Computed values

Q: What does GW (G0W0 from PBE) give for ordered PbZr0.5Ti0.5Se3 [No. 8]?
A: The calculated band gap is 1.04 eV.

Task: estimate the PBE+SOC result for NaCl-type molybdenum mononitride.
Answer: volume 10.2 Å³/atom
Measurements on MoN (P63mc) find a volume of 10.01 Å³/atom (diffraction).

Task: estimate the r²SCAN result for L12 Pt3Sn [Pm-3m].
Answer: lowest optical phonon at the zone centre (negative if imaginary) 86.98 cm⁻¹

Task: estimate the PET-OMat-S (machine-learned potential) result for Ni2AgIn3 [No. 65].
Answer: formation energy -0.10 eV/atom

Task: estimate the PBE result for Rb2Mg2SbBi [No. 99] (under uniaxial strain of -2% in the [001] direction).
Answer: calculated smallest direct gap 0.788 eV

Q: What does PBEsol give for TiTaWSi6 [No. 3] (under uniaxial strain of -3% in the [001] direction)?
A: The calculated band gap is 0.00 eV.

Task: estimate the HSE06 result for antimony(III) sulfide [No. 12].
Answer: calculated band gap 1.73 eV
As measured, Sb2S3 (Pnma) has a band gap of 1.62 eV.

Q: What does PBE give for ordered Ta0.5Nb0.5Al5 [No. 149] (+2.25% equibiaxial strain in (0001))?
A: The calculated band gap is 0.00 eV.

Q: What does PBE give for LaNiCd [Pnma]?
A: The formation energy is -0.34 eV/atom.

Q: What does LAK give for TiVO3 [No. 161] (remark: doubtful: it includes the strain energy of another functional's geometry)?
A: The formation energy is -3.07 eV/atom.

Q: What does PBE+D3(BJ) give for zinc-blende cadmium(II) sulfide [No. 216]?
A: The bulk modulus is 60 GPa.
In experiments on CdS (P63mc), the bulk modulus is 60.7 GPa.

Task: estimate the PBE result for AuLi7O4 [No. 166] (at p = 16 GPa).
Answer: hole mass (harmonic mean over directions) 1.652 m_e

Q: What does PBEsol give for Pd3Au3Sn2 [No. 25]?
A: The volume is 17.0 Å³/atom.

Task: estimate the PBE result for YCo9Si2 [No. 141].
Answer: formation energy -0.32 eV/atom

Task: estimate the r²SCAN result for BaMoS4 [No. 88] (under uniaxial strain of -1% in the [001] direction).
Answer: volume 28.5 Å³/atom

Q: What does r²SCAN give for Ta3FeS6 [No. 182]?
A: The calculated band gap is 0.00 eV.
As measured, Ta3FeS6 (P6322) has a band gap of 0 eV (metallic, no gap).

Task: estimate the LDA (VWN) result for vanadium diiodide [No. 164] (remark: doubtful).
Answer: electron effective mass 0.73 m_e

Task: estimate the HSE06@PBE result for an ultrathin sheet of In2PBr.
Answer: calculated smallest direct gap 1.459 eV

Q: What does PET-OMAD-S (machine-learned potential) give for ordered Mg0.125Zn0.875O [No. 12] (-1% equibiaxial strain in (001))?
A: The volume is 9.6 Å³/atom.

Task: estimate the PBEsol result for Ca2BiNbO6 [I4/m].
Answer: calculated band gap 1.99 eV

Task: estimate the PBE result for HfZr2SiO8 [No. 21].
Answer: volume 12.9 Å³/atom

Task: estimate the LDA result for lithium gallium oxide [No. 123] (under uniaxial strain of -0.8% in the [001] direction).
Answer: hole mass (harmonic mean over directions) 1.133 m_e, energy relative to the unstrained cell 0.944 meV/atom and uniaxial stress, positive in tension -4.574 GPa

Task: estimate the GFN1-xTB (tight binding) result for AgCuCl2 [No. 160].
Answer: shear modulus (Hill average) 7.53 GPa, Young's modulus (Hill average) 21.47 GPa, elastic constant C11 56.74 GPa, elastic constant C12 40.44 GPa and elastic constant C13 42.95 GPa

Q: What does PBE give for W4Mn2B [No. 227]?
A: The largest spin moment on one atom is 1.450 μB.